Computed values

With PET-OMat-S (machine-learned potential), we obtain for rhombohedral SrZrPd$_{2}$Bi$_{2}$ (#160) a G$_{VRH}$ of 27.92 GPa, an E$_{Hill}$ of 72.05 GPa, an elastic constant C$_{11}$ of 113.7 GPa, an elastic constant C$_{12}$ of 47.28 GPa, an elastic constant C$_{13}$ of 36.51 GPa and an elastic constant C$_{33}$ of 68.07 GPa.
Experiment gives MgSiO3 (enstatite, Pbca) a Poisson's ratio of 0.22 and a Debye temperature of 731 K (from elastic constants, from room-temperature mean sound velocity). Experiment gives MgSiO3 (orthorhombic) a transverse speed of sound of 4.864 km/s (single crystal, 298 K, Hill average from single-crystal elastic constants, Brillouin scattering). Experiment gives MgSiO3 (perovskite) a shear modulus of 177 GPa (single crystal, aggregate average, Brillouin spectroscopy). Experiment gives MgSiO3 (perovskite, Pnma) a longitudinal speed of sound of 10.94 km/s (298 K, isotropic average). Experiment gives MgSiO3 (phase not stated) a Young's modulus of 90 GPa (ceramic). With MACE-MPA-0 (machine-learned potential), we obtain for monoclinic MgSiO$_{3}$ (#12) a G$_{VRH}$ of 57.28 GPa, an E$_{Hill}$ of 154.5 GPa, a Poisson's ratio (Voigt–Reuss–Hill average) of 0.348, a speed of sound (longitudinal, polycrystalline) of 8.345 km s⁻¹, a shear sound speed (polycrystalline) of 4.026 km s⁻¹ and a θ$_{D}$^el of 637.6 K.
With PET-MAD-S 1.6 (machine-learned potential), we obtain for tetragonal Zr$_{3}$Nb$_{3}$C$_{2}$N$_{4}$ (#99) a G$_{VRH}$ of 122.9 GPa, an E$_{Hill}$ of 309.4 GPa, an elastic constant C$_{11}$ of 375.5 GPa, an elastic constant C$_{12}$ of 195.6 GPa, an elastic constant C$_{13}$ of 86.58 GPa and an elastic constant C$_{33}$ of 437.5 GPa.
With MACE-MPA-0 (machine-learned potential), we obtain for orthorhombic Hf$_{2}$NS (#25) a G$_{VRH}$ of 86.44 GPa, an E$_{Hill}$ of 224.3 GPa, a Poisson's ratio (Voigt–Reuss–Hill average) of 0.297, a speed of sound (longitudinal, polycrystalline) of 5.139 km s⁻¹, a shear sound speed (polycrystalline) of 2.761 km s⁻¹ and a θ$_{D}$^el of 374.2 K.
As measured, Si (Fd-3m) has a Young's modulus of 160 GPa (roughly). As measured, Si (phase not stated) has a shear modulus of 66.5 GPa (isotropic average). With GFN1-xTB (tight binding), we obtain for hexagonal diamond Si (P63/mmc) a G$_{VRH}$ of 44.56 GPa, an E$_{Hill}$ of 113.3 GPa, an elastic constant C$_{11}$ of 150.3 GPa, an elastic constant C$_{12}$ of 54.04 GPa, an elastic constant C$_{13}$ of 41.55 GPa and an elastic constant C$_{33}$ of 170.9 GPa.
Measurements on ZnSnAs2 (I-42d) find a Young's modulus of 97.7 GPa. Calculations on chalcopyrite ZnSnAs$_{2}$ with r2SCAN yield a G$_{VRH}$ of 36.30 GPa, an E$_{Hill}$ of 91.28 GPa, an elastic constant C$_{11}$ of 94.29 GPa, an elastic constant C$_{12}$ of 46.82 GPa and an elastic constant C$_{13}$ of 46.30 GPa.
With SevenNet-0 (machine-learned potential), we obtain for rhombohedral MgCdZn$_{2}$O$_{4}$ (#160) a G$_{VRH}$ of 30.89 GPa, an E$_{Hill}$ of 84.95 GPa, an elastic constant C$_{11}$ of 164.2 GPa, an elastic constant C$_{12}$ of 84.97 GPa, an elastic constant C$_{13}$ of 80.15 GPa and an elastic constant C$_{33}$ of 202.9 GPa.
With rev-vdW-DF2, we obtain for Sn5SeTe4 (I4/mmm) a G$_{VRH}$ of 27.44 GPa, an E$_{Hill}$ of 67.60 GPa, an elastic constant C$_{11}$ of 76.88 GPa, an elastic constant C$_{12}$ of 44.03 GPa, an elastic constant C$_{13}$ of 4.46 GPa and an elastic constant C$_{33}$ of 118.2 GPa.
Calculations on Ga3Al3PSb5 (P3m1) with PET-OMAD-S (machine-learned potential) yield a G$_{VRH}$ of 27.19 GPa, an E$_{Hill}$ of 69.52 GPa, an elastic constant C$_{11}$ of 92.52 GPa, an elastic constant C$_{12}$ of 33.69 GPa, an elastic constant C$_{13}$ of 29.11 GPa and an elastic constant C$_{33}$ of 102.3 GPa.
As measured, Co (P63/mmc) has a shear modulus of 78 GPa and a Young's modulus of 210 GPa (in tension). With MEAM (force field), we obtain for bcc Co (remark: doubtful: the cell is unstable against strain in DFT) a G$_{VRH}$ of 79.22 GPa, an E$_{Hill}$ of 209.6 GPa, an elastic constant C$_{11}$ of 240.7 GPa, an elastic constant C$_{12}$ of 174.9 GPa and an elastic constant C$_{44}$ of 140.7 GPa.
Calculations on monoclinic YScGa$_{2}$O$_{6}$ (#14) with MACE-MPA-0 (machine-learned potential) yield a G$_{VRH}$ of 59.72 GPa, an E$_{Hill}$ of 156.6 GPa, a Poisson's ratio (Voigt–Reuss–Hill average) of 0.311, a speed of sound (longitudinal, polycrystalline) of 6.569 km s⁻¹, a shear sound speed (polycrystalline) of 3.442 km s⁻¹ and a θ$_{D}$^el of 498.4 K.
Calculations on Na3CuI4 (P-43m) with MACE-MPA-0 (machine-learned potential) yield a G$_{VRH}$ of 3.12 GPa, an E$_{Hill}$ of 8.77 GPa, an elastic constant C$_{11}$ of 18.74 GPa, an elastic constant C$_{12}$ of 13.97 GPa and an elastic constant C$_{44}$ of 3.73 GPa.
Calculations on rhombohedral Cs$_{2}$SnCl$_{3}$I$_{3}$ (#160) with SevenNet-l3i5+D3(BJ) (machine-learned potential) yield a G$_{VRH}$ of 4.77 GPa, an E$_{Hill}$ of 12.63 GPa, an elastic constant C$_{11}$ of 19.84 GPa, an elastic constant C$_{12}$ of 9.18 GPa, an elastic constant C$_{13}$ of 7.25 GPa and an elastic constant C$_{33}$ of 20.47 GPa.
Calculations on orthorhombic Cd$_{2}$HgTe$_{3}$ (#44) with Stillinger-Weber (force field) yield a G$_{VRH}$ of 17.97 GPa, an E$_{Hill}$ of 47.24 GPa, a Poisson's ratio (Voigt–Reuss–Hill average) of 0.315, a speed of sound (longitudinal, polycrystalline) of 3.173 km s⁻¹, a shear sound speed (polycrystalline) of 1.650 km s⁻¹ and a θ$_{D}$^el of 169.9 K.
Calculations on Sn4SSe7 (C2) with SevenNet-l3i5 (machine-learned potential) yield a G$_{VRH}$ of 5.44 GPa, an E$_{Hill}$ of 14.22 GPa, a Poisson's ratio (Voigt–Reuss–Hill average) of 0.307, a speed of sound (longitudinal, polycrystalline) of 2.129 km s⁻¹, a shear sound speed (polycrystalline) of 1.123 km s⁻¹ and a θ$_{D}$^el of 115.3 K.
With PET-OMat-S (machine-learned potential), we obtain for Cr1 Fe1 Pt2 (Pmmm) a G$_{VRH}$ of 124.0 GPa, an E$_{Hill}$ of 298.7 GPa and a highest Gamma-point phonon wavenumber of the calculated cell of 260.2 cm-1.
Calculations on tetragonal SnSi$_{2}$ (#119) with PBE yield a G$_{VRH}$ of 42.96 GPa, an E$_{Hill}$ of 105.5 GPa, an elastic constant C$_{11}$ of 128.2 GPa, an elastic constant C$_{12}$ of 22.17 GPa and an elastic constant C$_{13}$ of 43.21 GPa.
Calculations on rhombohedral MgZnSi$_{2}$O$_{6}$ (#146) with SevenNet-l3i5 (machine-learned potential) yield a G$_{VRH}$ of 91.51 GPa, an E$_{Hill}$ of 235.8 GPa, an elastic constant C$_{11}$ of 398.0 GPa, an elastic constant C$_{12}$ of 151.3 GPa, an elastic constant C$_{13}$ of 73.89 GPa and an elastic constant C$_{33}$ of 308.9 GPa.
With PET-OMat-S (machine-learned potential), we obtain for trigonal HgZn$_{2}$S$_{2}$Se (#156) a G$_{VRH}$ of 24.27 GPa, an E$_{Hill}$ of 63.72 GPa, an elastic constant C$_{11}$ of 91.74 GPa, an elastic constant C$_{12}$ of 38.17 GPa, an elastic constant C$_{13}$ of 35.62 GPa and an elastic constant C$_{33}$ of 108.5 GPa.
Calculations on Sr2HgB2O6 (R-3m) with MACE-MPA-0 (machine-learned potential) yield a G$_{VRH}$ of 20.50 GPa, an E$_{Hill}$ of 57.14 GPa, an elastic constant C$_{11}$ of 168.3 GPa, an elastic constant C$_{12}$ of 85.48 GPa, an elastic constant C$_{13}$ of 50.76 GPa and an elastic constant C$_{33}$ of 119.0 GPa.
Measurements on LaB6 (Pm-3m) find a Young's modulus of 479 GPa (298 K), a C11 of 453.3 GPa (single crystal, 300 K, sound velocity), a C12 of 18 GPa (single crystal, 200 K, ultrasonic), a C44 of 84 GPa (single crystal, 200 K, ultrasonic) and a Poisson's ratio of 0.2. With MACE-MPA-0 (machine-learned potential), we obtain for LaB6 (Pm-3m) a G$_{VRH}$ of 104.3 GPa, an E$_{Hill}$ of 267.0 GPa, an elastic constant C$_{11}$ of 417.9 GPa, an elastic constant C$_{12}$ of 94.19 GPa, an elastic constant C$_{44}$ of 77.14 GPa and a Poisson's ratio (Voigt–Reuss–Hill average) of 0.280.
Calculations on double perovskite K$_{2}$LiScF$_{6}$ (6 GPa) with MACE-MPA-0 (machine-learned potential) yield a G$_{VRH}$ of 36.28 GPa, an E$_{Hill}$ of 92.10 GPa, an elastic constant C$_{11}$ of 111.4 GPa, an elastic constant C$_{12}$ of 44.12 GPa, an elastic constant C$_{44}$ of 38.14 GPa and a Poisson's ratio (Voigt–Reuss–Hill average) of 0.269.
Calculations on trigonal Cu$_{2}$InGaO$_{4}$ (#164) with PBE yield a G$_{VRH}$ of 41.68 GPa, an E$_{Hill}$ of 113.0 GPa, an elastic constant C$_{11}$ of 171.5 GPa, an elastic constant C$_{12}$ of 78.09 GPa and an elastic constant C$_{13}$ of 94.98 GPa.
Measurements on Ge (Fd-3m) find a shear modulus of 52 GPa (300 K) and a Young's modulus of 131.6 GPa (isotropic aggregate from single-crystal data). Calculations on 4H-Ge (#194) (P63/mmc before relaxation) with GFN1-xTB (tight binding) yield a G$_{VRH}$ of 30.67 GPa, an E$_{Hill}$ of 80.23 GPa, an elastic constant C$_{11}$ of 113.0 GPa, an elastic constant C$_{12}$ of 54.08 GPa, an elastic constant C$_{13}$ of 42.54 GPa and an elastic constant C$_{33}$ of 122.7 GPa.